crystal, symmetry, case, theory, remark, result, measured
monoclinic CuAsBr4, "C2/m, no. 12", at p = 1.5 GPa, PBE+D3(BJ), -, longest distance from Br to its first shell of neighbours 2.743 Å; change in volume -6.451 %, -
orthorhombic TiSn3O8, "Immm, no. 71", -, GGA-PBE, without LO-TO splitting, highest zone-center phonon 718 cm⁻¹, -
dhcp Al, -, -, r2SCAN+rVV10, -, volume 16 Å³ per atom, Al (Fm-3m): volume 16.41 Å³/atom (diffraction)
hexagonal ε-NbN, -, relaxed from P63/mmc, GGA-PBE, -, density 8.151 g/cm³; mean distance to the nearest neighbour 2.216 Å; lattice constant a 2.990 Å; lattice constant c 11.25 Å; shortest distance from Nb to another atom 2.206 Å, "a = 2.958, c = 11.272 Å (ε, hexagonal); NbN (NaCl type, Fm-3m): density 8.4 g/cm³"
orthorhombic ordered Cd0.5Mg0.5S0.5Se0.5, "Pmm2, no. 25", -, PET-MAD-S 1.6 (machine-learned potential), -, volume 26 Å³ per atom, -
tetragonal CuIn2AsS2, "I-4m2, no. 119", in the unit cell of CuIn2SbS2, GGA-PBEsol, "doubtful: differences from other cells or methods may come from unequal k-meshes, smearings or other settings; without LO-TO splitting", highest zone-center phonon 274 cm⁻¹, -
rhombohedral BiTe, "R-3m, no. 166", under biaxial strain of -1% in the (0001) plane, MACE-MPA-0 (machine-learned potential), doubtful: it relaxed to a cell whose proportions differ from the given one's by over 8%, volume 34 Å³ per atom, unstrained BiTe (P-3m1): volume 33.94 Å³/atom (diffraction)
tetragonal ordered In0.5Al0.5Sb, "P-4m2, no. 115", -0.5% strain applied along the [100] axis, GGA-PBE, -, "hole mass (harmonic mean over directions) 0.060 m_e; energy relative to the unstrained cell 0.236 meV/atom; uniaxial stress, positive in tension -0.327 GPa", -